Simulation summary

With DFT (r2SCAN), we obtain for monoclinic Ca4Ti4O11 in Pm a mass density of 3.90 g/cm3, a formation energy with respect to competing phases of 56 meV/atom, an energy of cohesion of 6.37 eV atom⁻¹ and a N(EF) of 0.22 per eV per atom.
Calculations on cubic Sc6In2N in Fm-3m with DFT (PBEsol) yield a volume per atom of 20 Å3/atom.
Calculations on monoclinic LaCu3Si2 in C2/m with DFT (r2SCAN) yield a ΔHf of -0.5 eV atom⁻¹.
Calculations on monoclinic Bi7Al8W(BO3)16 in C2 with hybrid DFT (HSE06) yield a calculated band-gap energy of 3.0 eV.
With DFT (r2SCAN), we obtain for monoclinic Mg8Ga16Si8As31P(20-1) in Cm an E_surf of 0.7 J/m^2.
Calculations on the (102) surface of Pt3Ge2 in Pnma with DFT (r2SCAN) (remark: on (102), S next to Ge, H to Pt) yield a r²SCAN barrier height ΔE‡ for dissociating adsorbed H2S of 0.08 eV, a r2SCAN dissociative adsorption energy of H2S (adjacent fragments) of -0.84 eV and a transition-state (TS) energy for H2S splitting at the r2SCAN level of -0.322 eV.
Calculations on orthorhombic triiron tetraoxide in Imma with r2SCAN+U yield a ΔHf of -1.6 eV atom⁻¹. Measurements on Fe3O4 (cubic, Fd-3m) find a formation enthalpy of -1118 kJ/mol.
With a fit to the RPA's screening (on r2SCAN's bands), we obtain for InAsSe in Pnma an inverse screening length of 1.19 Å⁻¹.
Calculations on Cs4PbCl6 in R-3c with r2SCAN+rVV10, Reuss's bound at 300 K yield a r2SCAN Reuss-averaged bulk modulus at room temperature of 13.8 GPa. When Cs4PbCl6 (R-3c) is measured, the bulk modulus is 13.2 GPa (trigonal phase I, single crystal, 300 K, high-pressure single-crystal X-ray diffraction).
With r2SCAN+rVV10, we obtain for CrTeSe in P3m1 a net magnetic moment μ of 0.8 μ_B/atom.
With r2SCAN+rVV10, we obtain for tetragonal Cu2CdSiSe4 in I-42m a net magnetic moment μ of 0.0 μ_B/atom.
With the study of a defect (r2SCAN, against HSE06's band edges), we obtain for a Fe interstitial in orthorhombic MgZn2S3 in Cmc21 a ΔEf of the defect at midgap under optimal growth conditions for its formation of 2.41 eV and an interstitial formation energy at mid-gap (elemental reference) of 2.41 eV.
Calculations on wurtzstannite copper zinc silicon selenide with hybrid DFT (HSE06) yield a calculated smallest valence-to-conduction band separation at the same k-point of 1.68 eV and a calculated Eg^SOC of 1.65 eV. As measured, Cu2ZnSiSe4 (Pmn21) has a smallest direct gap of 2.35 eV (wurtz-stannite, 300 K) and a band gap of 2.35 eV (roughly, a direct gap, at room temperature, by electrolyte electroreflectance, on a single crystal).
With r2SCAN+U, we obtain for rhombohedral TlFe(BO3)2 in R-3 a bulk elastic modulus of 166 GPa.
With DFT (r2SCAN), we obtain for tetragonal MgAl2GeN4(110) in I-42m (remark: from the mean of two faces 0.8 eV apart) an electron affinity Eea calculated with a semilocal XC functional of 2.20 eV.
Calculations on orthorhombic CaBi2O(BO3)2 in Pnma with hybrid DFT (HSE06) yield a volume per atom of 13 Å3/atom.
Calculations on orthorhombic Sc3Se in Cmcm with DFT (r2SCAN) yield a ΔHf of -0.9 eV atom⁻¹.
With r2SCAN+rVV10, we obtain for In2TeSe4 in I4/m a mass density of 5.59 g/cm3, a formation energy with respect to competing phases of -4 meV/atom and an energy of cohesion of 3.13 eV atom⁻¹.
With DFT (r2SCAN), we obtain for monoclinic LiAu3Ga in P21/m a mass density of 13.83 g/cm3, a formation energy with respect to competing phases of 13 meV/atom, an energy of cohesion of 3.26 eV atom⁻¹ and a N(EF) of 0.24 per eV per atom.
With DFT (r2SCAN), we obtain for tetragonal Hf2Pd3Cu in P4mm a bulk elastic modulus of 168 GPa.
With r2SCAN+rVV10, we obtain for a neutral vacant Te site in monoclinic Zn3In2Te6 in C2 (in the tellurium-rich limit) a defect formation enthalpy ΔHf of 2.1 eV.
Calculations on trigonal Ir2Al3(01-11) in P-3m1 with DFT (r2SCAN) yield a work function Φ of 4.6 eV.
With DFT (r2SCAN), we obtain for triclinic AgMg3Al4(HPO4)4(PO4)4·8H2O in P1 a volume per atom of 10 Å3/atom.
Calculations on orthorhombic lutetium orthoaluminate(100) in Pnma with r2SCAN+rVV10 (remark: about 0.6 eV less on a face of like energy) yield an electron affinity Eea calculated with a semilocal XC functional of 0.36 eV and a semilocal ionisation potential IP = E_vac − EV of 7.15 eV.
With r2SCAN+rVV10, we obtain for cubic cobalt arsenide sulfide in P213 a volume per atom of 14 Å3/atom. Experimentally, CoAsS (Pca21) has a volume of 14.51 Å³/atom (diffraction).
Calculations on thortveitite-type cadmium diarsenate(001) in C2/m with DFT (r2SCAN) yield an E_surf of 0.6 J/m^2.
Calculations on orthorhombic Sc4TeS2 in Cmcm with DFT (r2SCAN) yield a G-modulus of 35 GPa and a Young's modulus of 93 GPa.
Calculations on hexagonal Ta5Al3B in P63/mcm with DFT (r2SCAN) yield a ΔHf of -0.4 eV atom⁻¹.
With r2SCAN+rVV10, against HSE06's band edges, we obtain for interstitial Cu in MgTe in F-43m a donor ionization energy ΔED from the conduction band edge of 0.71 eV, an acceptor level above the VBM of 2.78 eV and a depth ΔE of the deepest defect level from the closer of Ec and Ev of 0.71 eV.
With r2SCANh, we obtain for V2SiO5 in P-1 a volume per atom of 10 Å3/atom.
Calculations on orthorhombic K2P3 in Fmmm with the study of doping limits (r2SCAN+rVV10, against HSE06's band edges) yield a VBM-referenced Fermi energy at the hole-doping limit of -0.61 eV.
Calculations on tetragonal Hf2Zr8MnSb5 in I422 with DFT (r2SCAN) yield a ΔHf of -0.7 eV atom⁻¹.